HSE06+D3(BJ) predicts that Sb2AsTeS (space group C2/m, monoclinic) has a calculated bandgap of 0.5 eV.
DFT-r2SCAN gives an isolated sheet of CoO2 (space group R-3m, rhombohedral) (2 layers thick) a calculated bandgap of 0.0 eV.
TPSSh predicts that Ag3VSe4 (space group P-43m) has a calculated bandgap of 1.3 eV.
DFT-PBEsol predicts that the (010) facet of FeCo2B (space group Pnma, orthorhombic) (16.3-Å-thick slab) has a calculated bandgap of 0.0 eV.
HISS+SOC gives Ba4SiGe (space group R-3m, rhombohedral) a calculated bandgap of 0.4 eV.
rMS-RPBEl predicts that the (110) facet of FeAl (space group Imma, orthorhombic) (9.6-Å-thick slab) has a calculated bandgap of 0.0 eV. Measurements on bulk FeAl (Pm-3m) find a band gap of 0 eV (metallic, no gap).
DFT-HSE06 gives BeHgZnTe3 (space group Imm2, orthorhombic) a calculated bandgap of 1.6 eV.
DFT-HSE06 predicts that Mg4Pd2Ag3 (space group P-3m1, trigonal) has a calculated bandgap of 0.0 eV.
DFT-HSE06 predicts that a slab cut parallel to the (10-10) plane of YPt2Ga (ca. 11 Å thick, in the ordered crystal's own setting) has a calculated bandgap of 0.0 eV.
r2SCAN-L predicts that LiTiAlGa (space group Pmm2) has a calculated bandgap of 0.0 eV.
DFT-PBEsol gives the (11-20) facet of Sc2SbS (space group R3m, rhombohedral) (5.6-Å-thick slab) a calculated bandgap of 0.0 eV.
DFT-HSE06 gives Au2Cu3InSn6 (space group R-3, rhombohedral) a calculated bandgap of 0.0 eV.